Computed values

* tetragonal TiNbRu$_2$ (No. 123): PBE V/N 15.3 A^3/atom
* rhombohedral LaSeI (No. 166): HSEsol V/N 37.7 A^3/atom
* monoclinic LiBaMnO$_3$ (No. 12): r²SCAN+U V/N 13.3 A^3/atom
* cubic titanium pyrophosphate (No. 205): r²SCAN V/N 13.5 A^3/atom
* Zr3O4 (I-43d): PBE V/N 11.1 A^3/atom
* orthorhombic LiCr$_{15}$O$_{16}$ (No. 47): r²SCAN+U V/N 11.6 A^3/atom
* AlB2-type uranium diboride, no spin: r²SCAN V/N 11.0 A^3/atom; vs experiment: UB2 (P6/mmm): volume 11.28 Å³/atom (diffraction)
* orthorhombic Mn$_2$FeSn$_3$ (No. 65): r²SCAN V/N 19.3 A^3/atom
* orthorhombic NiMn$_2$(BO$_3$)$_2$ (No. 18): r²SCAN V/N 9.8 A^3/atom
* rhombohedral Cu$_2$Ge$_2$Te$_3$ (No. 166): r²SCAN V/N 23.4 A^3/atom
* RbK₂NpO₄ (P4/mmm): r²SCAN V/N 22.6 A^3/atom
* monoclinic VTc$_2$O$_8$ (No. 12): r²SCAN+rVV10 V/N 14.5 A^3/atom
* tetragonal K$_2$MgPb (No. 129): r²SCAN V/N 43.9 A^3/atom
* hexagonal NaPt$_2$Au$_3$ (No. 191): r²SCAN V/N 19.5 A^3/atom
* tetragonal Pd$_2$PtCu (No. 131): r²SCAN V/N 14.3 A^3/atom
* LaICl (C2/m): r²SCAN V/N 37.9 A^3/atom
* tetragonal K$_2$NaCuH$_6$ (No. 139): r²SCAN V/N 14.2 A^3/atom
* orthorhombic Cs$_2$RbHgF$_5$ (No. 46): r²SCAN V/N 23.3 A^3/atom
* cubic MgSn (No. 225): r²SCAN V/N 26.3 A^3/atom
* LiInH4 (I41/a): r²SCAN V/N 11.3 A^3/atom
* tetragonal ThB$_2$O$_5$ (No. 141), no spin: r²SCAN V/N 13.2 A^3/atom; vs experiment: ThB2O5 (C2/c): volume 12.59 Å³/atom (diffraction)
* orthorhombic Hf$_3$WN (No. 63): r²SCAN+rVV10 V/N 16.6 A^3/atom
* rhombohedral KSb$_2$O$_3$I (No. 160): r²SCAN+rVV10 V/N 24.5 A^3/atom
* orthorhombic Li$_2$Tl (No. 63): PBE V/N 19.4 A^3/atom
* rhombohedral Ba$_3$BiMnF$_5$ (No. 166): r²SCAN V/N 22.8 A^3/atom
* Ba2Pd (Pnma): r²SCAN V/N 43.3 A^3/atom
* orthorhombic V$_2$O$_3$F (No. 38): r²SCAN+U V/N 10.4 A^3/atom
* Hg2Ge2B4O11 (C2): PBE V/N 38.5 A^3/atom
* monoclinic InSnI$_2$Cl (No. 8): HSEsol V/N 42.7 A^3/atom
* orthorhombic Sr$_2$LaInSe$_4$ (No. 65): r²SCAN+rVV10 V/N 30.9 A^3/atom
* rhombohedral Pd$_3$Pb$_2$Te$_2$ (No. 166): r²SCAN V/N 23.7 A^3/atom; vs experiment: Pd3Pb2Te2 (Pmmn): volume 23.04 Å³/atom (diffraction)
* Mn3SbO6 (P1): r²SCAN+U V/N 11.5 A^3/atom